We ran PET-OMat-S (machine-learned potential) on the cobalt nickel silicide CoNi₃Si₈ (#12) (+1% uniaxial strain along [010]) and found that its cell volume per atom is 13.1 A^3/atom. We ran PBEsol on the indium gallium aluminum antimonide InGaAl₂Sb₄ (#156) (-1% biaxial strain in the (0001) plane) and found that its cell volume per atom is 30.0 A^3/atom. We ran PBEsol on Mg₃Si₂GeP₆ (#157) and found that its cell volume per atom is 21.6 A^3/atom. In the lab, HgI (I4/mmm) shows a volume of 34.92 Å³/atom (150 K, diffraction). When moschelite (HgI) (I4/mmm) is calculated with BLYP+D3(BJ) (remark: doubtful: it relaxed to a cell whose proportions differ from the given one's by over 8%), the cell volume per atom is 31.2 A^3/atom. When RbMoRuAs2 (I-4m2) (+1.6% uniaxial strain along [110]) is calculated with PBE, the cell volume per atom is 23.6 A^3/atom. When TaSbSe₅ (#107) is calculated with MACE-MPA-0 (machine-learned potential), the cell volume per atom is 47.4 A^3/atom. When AgGaO2 (Pna21) is measured, the volume is 13.59 Å³/atom (293 K, diffraction). We ran LAK on alpha-silver gallate and found that its cell volume per atom is 12.6 A^3/atom. When the copper indium aluminum sulfide Cu₂InAlS₄ (#82) (-1% biaxial strain in the (001) plane) is calculated with PBE+D3(BJ), the cell volume per atom is 19.6 A^3/atom. When the potassium zinc sulfide K₆ZnS₄ (#186) (+0.75% uniaxial strain along [11-20]) is calculated with PBE, the cell volume per atom is 29.8 A^3/atom. We ran rev-vdW-DF2 on B20 cobalt monosilicide and found that its cell volume per atom is 10.8 A^3/atom. When Ge₃Si₃N₈ (#5) (+2.25% biaxial strain in the (010) plane) is calculated with PBE, the cell volume per atom is 11.0 A^3/atom. We ran PBEsol on La₂CrN₂O₂ (#187) (at 3 GPa) and found that its cell volume per atom is 13.9 A^3/atom. When cubic perovskite BaMoO3 (Pm-3m) (+3% biaxial strain in the (110) plane) is calculated with PBE, the cell volume per atom is 14.0 A^3/atom. When the cadmium zinc oxide Cd₄ZnO₅ (#139) is calculated with MACE-MPA-0 (machine-learned potential), the cell volume per atom is 13.0 A^3/atom. When unstrained AuBr (P42/ncm) is measured, the volume is 28.02 Å³/atom (diffraction). We ran PET-OMat-S+D3(BJ) (machine-learned potential) on gold monobromide (#138) (+2% uniaxial strain along [100]) and found that its cell volume per atom is 27.3 A^3/atom. When Zr₂TiSiO₈ (#119) (+1% biaxial strain in the (001) plane) is calculated with MACE-MPA-0 (machine-learned potential), the cell volume per atom is 12.2 A^3/atom. When Ge₂OF₂ (#12) is calculated with rev-vdW-DF2, the cell volume per atom is 16.2 A^3/atom. In experiments on Na2SO4 (Fddd), the volume is 12.67 Å³/atom (diffraction). We ran MACE-MPA-0+D3(BJ) (machine-learned potential) on thenardite (anhydrous sodium sulfate) and found that its cell volume per atom is 12.7 A^3/atom. When Ge₂SbGaTe₅ (#156) (+1% biaxial strain in the (0001) plane) is calculated with vdW-DF-C09, the cell volume per atom is 28.6 A^3/atom. When MoGeSi (#107) (-1.5% uniaxial strain along [001]) is calculated with MACE-MPA-0 (machine-learned potential), the cell volume per atom is 14.3 A^3/atom. When SnGe₇SSe₇ (#6) (-0.75% uniaxial strain along [001]) is calculated with rVV10, the cell volume per atom is 25.1 A^3/atom. When HfZr3Se8 (C2/c) is calculated with MACE-MPA-0+D3(BJ) (machine-learned potential), the cell volume per atom is 23.1 A^3/atom. We ran GFN1-xTB (tight binding) on NbSSe (P-6m2) and found that its cell volume per atom is 16.3 A^3/atom. We ran PBE on intermetallic Fe₂CoPt (#38) and found that its cell volume per atom is 12.8 A^3/atom. When the cobalt platinum silicide Co₃Pt₂Si₁₀ (#139) (-1.5% biaxial strain in the (100) plane) is calculated with PET-OMat-S (machine-learned potential), the cell volume per atom is 13.8 A^3/atom. We ran r²SCAN+D3(BJ) on Al₃B₅As₈ (#156) and found that its cell volume per atom is 16.7 A^3/atom. In experiments on unstrained Ge (Fd-3m), the volume is 22.63 Å³/atom (298 K, diffraction). When hexagonal-diamond germanium (#194) (+2.4% biaxial strain in the (10-10) plane) is calculated with PBE, the cell volume per atom is 25.0 A^3/atom. When Hf2ZrTiO8 (P2) is calculated with PBE, the cell volume per atom is 13.7 A^3/atom. We ran PBE on intermetallic In₂NiSn (#225) and found that its cell volume per atom is 22.1 A^3/atom. In the lab, RbBr (Fm-3m) shows a volume of 40.65 Å³/atom (diffraction). When rubidium bromide (#221) is calculated with PBEsol, the cell volume per atom is 33.9 A^3/atom. Experimentally, VO2 (P21/c) has a volume of 9.79 Å³/atom (diffraction). We ran PBEsol on vanadium(IV) oxide (#139) and found that its cell volume per atom is 23.1 A^3/atom. We ran MACE-MPA-0 (machine-learned potential) on Ga6AsSb5 (Cm) and found that its cell volume per atom is 28.8 A^3/atom.